Computed values

* Fe3Co (No. 123): DFT (r2SCAN) bulk modulus 195 GPa
* TaIrSn (No. 131): DFT (r2SCAN) ΔH_f -0.5 eV atom⁻¹
* Ta3Sn (No. 223): DFT-PBEsol V/N 18 Å³ per atom; vs measured: volume 18.36 Å³/atom (diffraction)
* carbon (No. 71): r2SCAN+rVV10 shear elastic modulus 36 GPa, Young's modulus E 86 GPa; vs measured: C (Fd-3m): shear modulus 535.7 GPa (295 K, Voigt-Reuss-Hill average of measured elastic constants); C (diamond, Fd-3m): Young's modulus 1000 GPa (type IIa)
* Zn2Be3Te5 (C2), (30-1) surface: DFT (r2SCAN) γ_surf 0.4 J m⁻²
* CuIn2(AsF6)F8 (No. 2): HSE06+D3 V/N 14 Å³ per atom
* KLi2Ti4Si8O24 (P-1): DFT (r2SCAN) (remark: the magnetic order is undecided) magnetic moment 0.1 μB per atom
* LiInI3 (No. 148): optB88-vdW V/N 37 Å³ per atom
* lithium fluoride: a search for hops corrected in HSE06 (with a learned potential, which alone relaxed some or all structures) Li vacancy migration barrier for 3D diffusion (HSE06) 0.75 eV
* SrCa2MoO6 (No. 2): r2SCANh magnetic moment 0.0 μB per atom
* CaHfN2 (I41/amd): DFT (r2SCAN) crystal density 7.95 g/cm³, cohesive energy of the solid 6.21 eV atom⁻¹
* Cs2Pt2In (No. 166): r2SCAN+rVV10 ΔH_f -0.3 eV atom⁻¹
* MoSb2O6(SO4)2 (No. 148): r2SCAN+rVV10 shear elastic modulus 47 GPa, Young's modulus E 107 GPa
* Al2CS (No. 122): DFT (r2SCAN) V/N 15 Å³ per atom
* Bi4Mg3Te9 (No. 12): r2SCAN+rVV10 shear elastic modulus 16 GPa, Young's modulus E 42 GPa
* BaLa3GeN2(130) surface (No. 63): DFT (r2SCAN) γ_surf 0.5 J m⁻²